Calculated properties

When CdCu₂S₂Se₂Sn in Fmm2, #42 is calculated with PBEsol, the E_form is -0.39 eV/atom.
When InAl2AsP2 in P3m1 is calculated with LDA, the E_form is -0.45 eV/atom.
We ran r2SCAN+SOC on Br₄In₃K in Cmmm, #65 and found that its E_form is -1.11 eV/atom.
When AsHNa₂ in I4mm, #107 is calculated with r²SCAN, the E_form is -0.45 eV/atom.
When MoRu in P2₁/m, #11 is calculated with SCAN (remark: doubtful: it includes the strain energy of another functional's geometry), the E_form is 0.16 eV/atom.
When AlMgZn in I4mm, #107 is calculated with rev-vdW-DF2, the E_form is -0.03 eV/atom.
We ran PET-MAD-S 1.6 (machine-learned potential) on C₈Si₅Ti₃ in P3m1, #156 and found that its E_form is -0.25 eV/atom.
We ran PBEsol on SrGeV2O8 in P-3 and found that its E_form is -2.43 eV/atom.
When ZrSc5Ru2Pt4 in I4/mmm is calculated with PBEsol, the E_form is -0.98 eV/atom.
We ran PET-OMat-S (machine-learned potential) on Ga₃La₂Sc in P4/mmm, #123 and found that its E_form is -0.56 eV/atom.
We ran r²SCAN on V2Mn3Al in Cmmm (remark: doubtful) and found that its E_form is -0.33 eV/atom.
When Ti3Ir2Si3 in P-62m is calculated with optB88-vdW (remark: doubtful: it includes the strain energy of another functional's geometry), the E_form is -0.64 eV/atom.
We ran PET-OMat-S (machine-learned potential) on Al₂Co in Cmcm, #63 and found that its E_form is -0.37 eV/atom.
When CCu₂Sc₂ in R3̄m, #166 is calculated with PET-OMat-S (machine-learned potential), the E_form is -0.18 eV/atom.
When NZr₂ in P3̄1m, #162 is calculated with r2SCAN-L (remark: doubtful: it includes the strain energy of another functional's geometry), the E_form is -1.29 eV/atom.
When Al₂AsCuS₂ in I4̄m2, #119 is calculated with N12, the E_form is -0.56 eV/atom.
When GeS₂Se₆Sn₃ in P3m1, #156 is calculated with r²SCAN (remark: doubtful: it includes the strain energy of another functional's geometry), the E_form is -0.35 eV/atom.
When KCl3 in R-3m is calculated with LDA, the E_form is -1.17 eV/atom.
When Al₂NiPt in Cm, #8 is calculated with r²SCAN, the E_form is -0.80 eV/atom.
When BCdPt₂ in P3̄m1, #164 is calculated with PBEsol, the E_form is -0.18 eV/atom.
We ran BEEF-vdW on HfMgRhRu in F4̄3m, #216 and found that its E_form is -0.64 eV/atom.
We ran HSE06 on HfSi₂Ta₂Zr in Cm, #8 and found that its E_form is -0.73 eV/atom.
When Zr2CB in P4mm is calculated with SCAN (remark: doubtful: it includes the strain energy of another functional's geometry), the E_form is -0.73 eV/atom.
We ran r2SCAN+D3(BJ) on Be₄HgSTe₄ in R3m, #160 and found that its E_form is -0.40 eV/atom.
When In3Ga3Al2Sb8 in R3m is calculated with r²SCAN, the E_form is -0.22 eV/atom.
We ran r2SCAN+SOC on Bi₆Ca₃Hf₂Zr in C2/m, #12 (remark: doubtful: it includes the strain energy of another functional's geometry) and found that its E_form is -0.64 eV/atom.
We ran HSE06 on Mo3PtGeSi3 in P4mm and found that its E_form is -0.12 eV/atom.
We ran LDA on Al₂As₃B₃Sb₂ in Imm2, #44 and found that its E_form is 0.17 eV/atom.
When Hf₃InSc₅ in Imm2, #44 is calculated with HSE06, the E_form is -0.02 eV/atom.
We ran PBEsol on BeS₄Zn₃ in P4̄3m, #215 and found that its E_form is -0.88 eV/atom.
Experiment gives Ti2N (P42/mnm) a formation enthalpy of -397.4 kJ/mol (handbook value quoted as experimental). When dititanium nitride (Ti₂N) in Pmmn, #59 is calculated with r²SCAN, the E_form is -1.38 eV/atom.
When SnGeSi in Imm2 is calculated with HSE06 (remark: doubtful: it relaxed to a cell whose proportions differ from the given one's by over 8%), the E_form is 0.47 eV/atom.